Simulation summary

[HSE06] thallium tungstate (I-42m): volume = 28.0 Å³/atom
[PBEsol] RbNaZn2P2 (P-3m1): volume = 22.4 Å³/atom
[r2SCAN] InGa2P3 (C2/m): volume = 22.1 Å³/atom
[PBEsol] CuRh2Al4 (Cmmm): volume = 14.4 Å³/atom
[PBEsol] AgZr2Au3 (P4/mmm): volume = 18.4 Å³/atom
[HSE06] LiGaSTe (I212121): volume = 24.4 Å³/atom
[PBEsol+D3(BJ)] cubic antiperovskite Mg3NSb, under an applied pressure of 4 GPa: volume = 15.0 Å³/atom
[PET-MAD-S 1.6+D3(BJ) (machine-learned potential)] Al2PAs (P-4m2), under biaxial strain of -3% in the (110) plane: volume = 20.7 Å³/atom
[r2SCAN] rock salt barium selenide (Fm-3m): volume = 36.7 Å³/atom; vs measured: volume = 35.94 Å³/atom (diffraction)
[PBEsol] Zn5SeTe4 (I-4m2): volume = 26.7 Å³/atom
[HISS+SOC] BiTaSe4 (I4_1/a): volume = 27.5 Å³/atom
[BLYP+U] MgHg2Zn3Te6 (P3m1), -3.6% [0001] uniaxial strain: volume = 34.2 Å³/atom
[LDA] YSc5N6 (P-3m1): volume = 11.4 Å³/atom
[r2SCAN] CaB2C2 (I4/mcm): volume = 10.6 Å³/atom
[r²SCAN+D3(BJ)] Sb4O2S2TeSe (Cm), -1% [010] uniaxial strain: volume = 23.7 Å³/atom
[PBEsol] BaIn2P2 (R-3m): volume = 27.3 Å³/atom; vs measured: BaIn2P2 (P21/m): volume = 26.92 Å³/atom (90 K, diffraction)